First-principles data

r2SCAN+rVV10 gives C12H14Br2I4N2Pb [P21/c, no. 14] an atomic volume of 16 Å3/atom.
r2SCAN+U predicts that TlCu2F4 [C2/c, no. 15] has an atomic volume of 15 Å3/atom.
In the lab, CsBa2(N3)5 (Pnma) shows a volume of 17.44 Å³/atom (diffraction). r²SCAN predicts that CsBa2(N3)5 [Pnma, no. 62] has an atomic volume of 18 Å3/atom.
Experiment gives NiCO3 (R-3c) a volume of 8.98 Å³/atom (diffraction). r2SCAN+U gives NiCO3 [R-3c] an atomic volume of 9 Å3/atom.
r²SCAN gives TiNbVSn [F-43m, no. 216] an atomic volume of 17 Å3/atom.
r²SCAN predicts that Pd3Pt3Cu2 [Pmmm] has an atomic volume of 14 Å3/atom.
r²SCAN gives SrCu3As2 [C2/m, no. 12] an atomic volume of 18 Å3/atom.
r²SCAN predicts that Sr2Au4Zn3Ge [P-4m2] has an atomic volume of 21 Å3/atom.
Experiment gives C14H14Cl2CuN2O2 (P-1) a volume of 10.87 Å³/atom (297 K, diffraction). r2SCAN+rVV10 predicts that C14H14Cl2CuN2O2 [P-1] has an atomic volume of 10 Å3/atom.
r2SCAN+rVV10 predicts that Rb3CeNp3S8 [R-3m] has an atomic volume of 30 Å3/atom.
r²SCAN gives CaScTaIr2 [I-4m2, no. 119] an atomic volume of 21 Å3/atom.
r²SCAN predicts that ScNi4In8 [I4/mmm, no. 139] has an atomic volume of 18 Å3/atom.
r²SCAN predicts that TiCoZn [Cmcm, no. 63] has an atomic volume of 13 Å3/atom.
r²SCAN predicts that LaNi3PdB [P6/mmm, no. 191] has an atomic volume of 14 Å3/atom.
r²SCAN gives Zr3Ni [Pnma, no. 62] an atomic volume of 20 Å3/atom.
r²SCAN gives Y3IrAl3SnSi [P-6, no. 174] an atomic volume of 21 Å3/atom.
r²SCAN predicts that Zr5ZnAl4 [P4/mmm, no. 123] has an atomic volume of 19 Å3/atom.
r²SCAN predicts that TiNi4Au [F-43m, no. 216] has an atomic volume of 12 Å3/atom.
r2SCAN+rVV10 predicts that C16H20CaO12P2 [P-1] has an atomic volume of 10 Å3/atom.
r²SCAN gives CrVS3 [R-3, no. 148] an atomic volume of 17 Å3/atom.
r²SCAN gives PdBiSb [P213] an atomic volume of 25 Å3/atom.
Experimentally, Mn (I-43m) has a volume of 12.20 Å³/atom (diffraction). r²SCAN gives Mn (manganese) [P63/mmc, no. 194] an atomic volume of 13 Å3/atom.
r²SCAN predicts that Ba14Rh3Au6 [Cm] has an atomic volume of 39 Å3/atom.
r²SCAN gives Ta2Ni9Au [P4/mmm, no. 123] an atomic volume of 12 Å3/atom.